First-principles data

In2PAs in Pm, Pm ordering, 56% unlike pairs / HSEsol / computed bandgap 0.8 eV
Zr2N2S in P63/mmc / LDA / computed bandgap 0.5 eV; vs experiment: Zr2N2S (P63/mmc): optical gap 2.9 eV (film, nanostructure, 99 nm, ellipsometry)
Ta2NbSbO10 in Pm, uniaxial strain ∥ [100]: -1% / PBE / computed bandgap 1.3 eV
TaSeTe in P-6m2 / PBEsol / computed bandgap 0.0 eV
SnSi7 in Amm2, (001) plane strained biaxially by +2% / GW (G0W0@PBEsol) / computed bandgap 0.5 eV
Ti3CoPd2Ge3 in Amm2, uniaxial strain ∥ [001]: +1% / PBE / computed bandgap 0.0 eV
cesium silver bismuth chloride in Fm-3m, with the lattice vectors of Cs2AgInCl6 / PBE0 / computed bandgap 3.3 eV; vs experiment: unstrained Cs2AgBiCl6 (elpasolite (double perovskite), Fm-3m): band gap 2.77 eV (powder, indirect)
SnGeO4 in Immm / r2SCAN / computed bandgap 1.9 eV
GeO2 in I41/amd / PBEsol+U / computed bandgap 2.4 eV; vs experiment: GeO2 (rutile, P42/mnm): optical gap 5.35 eV (direct-allowed transition)
Ge9Si in I-4m2, applied [100]–[001] shear of +0.75% / PBE+D3(BJ) (remark: doubtful: the gap is so narrow that the bands may be crossed or inverted) / computed bandgap 0.1 eV
Ge3SiO8 in Cmmm, +2% biaxial strain in the (001) plane / HSE06@PBE / computed bandgap 3.9 eV
Ca3AsPO8 in R3m, +3% uniaxial strain along [11-20], other dimensions held / HSE06@PBE / computed bandgap 6.2 eV
M'-YTaO4 in P2/c, +3% biaxial strain in the (100) plane / PBE0@PBE / computed bandgap 6.7 eV; vs experiment: unstrained YTaO4 (P2/c): band gap 5.1 eV (powder, absorption edge and luminescence excitation)
SiGe in P21 / PBEsol / computed bandgap 0.7 eV; vs experiment: Si0.5Ge0.5 (alloy, amorphous): optical gap 1.45 eV (film, hydrogenated a-Si,Ge:H, about 50 at.% Ge, glow discharge, Tauc plot)
CdZnS2 in P3m1, uniaxial strain ∥ [0001]: -1.2% / GLLB-SC / computed bandgap 2.8 eV
HfZr2N3 in P-3m1 / vdW-DF / computed bandgap 0.0 eV
Pb3Zn3S5Te in P3m1, with the lattice vectors of Cd3Zn3S5Te / r2SCAN / computed bandgap 0.8 eV
AlB4N3As2 in Cm / GW (G0W0@PBEsol) / computed bandgap 1.1 eV
rock salt magnesium oxide, (001) plane strained biaxially by +2% / PBE / computed bandgap 4.2 eV; vs experiment: unstrained MgO (rock-salt, Fm-3m): band gap 7.8 eV (approximate)
MoWSe6 in P4mm / HSEsol / computed bandgap 0.0 eV
AlBN2 in P-4m2, (001) plane strained biaxially by -2.4% / GW (G0W0@PBEsol) / computed bandgap 4.6 eV
gamma-copper(I) bromide in F-43m, initial space group I-4m2 / LDA / computed bandgap 0.4 eV; vs experiment: band gap 3.05 eV (zinc blende, 298 K)
Pd3Ag3Sn2 in Pmm2, (001) plane strained biaxially by +1% / PBE / computed bandgap 0.0 eV
rock salt magnesium sulfide / GW (G0W0@PBE) / computed bandgap 4.2 eV